Calculated properties

| Crystal | Space group | System | Theory | Remark | Result | observed |
|---|---|---|---|---|---|---|
| trigonal PdNi2 | P-3m1 | - | GGA-PBEsol | - | magnetic moment 0.56 μB per atom | - |
| rhombohedral GeTe | - | (11-20) surface plane, slab thickness = 22.9 Å | GGA-PBE | - | ionization energy 4.56 eV | - |
| rhombohedral BaGeF6 | R-3m | (11-20) surface plane, slab thickness = 7.5 Å | GGA-PBE | - | calculated band gap 5.73 eV | - |
| monoclinic Pd2Au3 | C2/m | - | PET-OMat-S (machine-learned potential) | without LO-TO splitting | highest zone-center phonon 167 cm⁻¹ | - |
| trigonal GaAlN2 | P3m1 | point defect Al_Ga^× (site 2 of 2), 32-atom simulation cell | GGA-PBE | - | mean outward shift of the defect site's first shell of neighbours -0.049 Å; largest shift of a host atom 0.062 Å | - |
| cubic Nb4Co4Sn3Pb | P-43m | - | GGA-PBEsol | - | transverse speed of sound in a polycrystal 2.912 km/s; elastic Debye temperature 374.8 K | - |
| trigonal Ga6P2As3Sb | P3m1 | point defect Zn_Ga (site 1 of 6), site fraction 1/18 | GGA-PBEsol | - | lattice constant a 3.969 Å; lattice constant c 19.88 Å; mean distance from the doped site to its 4 nearest neighbours 2.422 Å; change in volume per atom -0.570 % | - |
| rhombohedral CoAuTl2Al2 | R-3m | - | GGA-PBEsol | - | density of states within about 0.2 eV of the Fermi level 0.562 states/eV per atom | - |
| tetragonal RuIr | P4/mmm | (110) surface plane, slab thickness = 7.6 Å | LDA | - | density of states within about 0.2 eV of the Fermi level 1.147 states/eV per atom | - |
| reidite (ZrSiO4) | I4_1/a | (001) surface plane, slab thickness = 5.2 Å | HSE06@PBE | - | ionization energy 8.67 eV | - |
| rhombohedral Mg3Al2O6 | R3m | point defect Va_Al^× (6-fold site), 44-atom simulation cell | RPBE | - | net spin moment of the cell 3 μB; largest spin moment on one atom 0.510 μB | - |
| orthorhombic Hf3ZrN4 | Imm2 | - | GGA-PBEsol | - | density of states within about 0.4 eV of the Fermi level 0.239 states/eV per atom | - |
| tetragonal Ba2S3 | I4_1md | - | PET-MAD-S 1.6+D3(BJ) (machine-learned potential) | - | volume 28.7 Å³ per atom | - |
| orthorhombic K2AuP | Cmcm | - | GGA-PBEsol | - | formation energy -0.47 eV per atom | - |
| monoclinic TaMoS2Se2 | Cm | nanosheet, layer number N = 1 | PBE+D3(BJ) | - | cleavage energy 0.60 J/m² | - |
| trigonal ZrMoCN | P3m1 | (11-20) surface plane, slab thickness = 9.0 Å | AM05 | - | work function 3.18 eV | - |
| tetragonal AlCu | P4/mmm | - | PET-OMat-S (machine-learned potential) | - | volume 13.3 Å³ per atom | AlCu (C2/m): volume 14.03 Å³/atom (diffraction) |
| Pd | Fm-3m | - | MACE-MPA-0 (machine-learned potential) | - | shear modulus (Hill average) 46.28 GPa; Young's modulus (Hill average) 125.1 GPa; elastic constant C11 170.7 GPa; elastic constant C12 125.5 GPa; elastic constant C44 74.48 GPa; Poisson's ratio (Hill average) 0.352 | shear modulus 48.1 GPa (293 K), Young's modulus 121 GPa (fcc, 293 K, dynamic), C11 227 GPa (single crystal), C12 176.1 GPa (0 K, low-temperature limit), C44 71.6 GPa (fcc), Poisson's ratio 0.39 (296 K, annealed) |
| trigonal Ag2CuAl | P3m1 | - | GGA-PBEsol | without LO-TO splitting | highest zone-center phonon 309 cm⁻¹ | - |
| trigonal Hg3Zn3STe5 | P3m1 | - | r²SCAN | - | lattice constant a 4.397 Å; lattice constant c 21.80 Å | - |
| Mg4PbP2As2 | P4/mmm | neutral F interstitial, 36-atom cell | GGA-PBEsol | doubtful | density of states within about 0.4 eV of the Fermi level 0.509 states/eV per atom | - |
| monoclinic Mo2S2SeTe | Pm | nanosheet, 2-layer-thick film | PBE+D3(BJ) | - | hole mass (harmonic mean over directions) 2.094 m_e | - |
| orthorhombic Sc2AlN3 | Immm | - | r²SCAN | - | volume 10.4 Å³ per atom | - |
| trigonal SrAlSnH | P3m1 | (11-20) surface plane, slab thickness = 4.5 Å | HSE06 | - | calculated smallest direct gap 1.406 eV | - |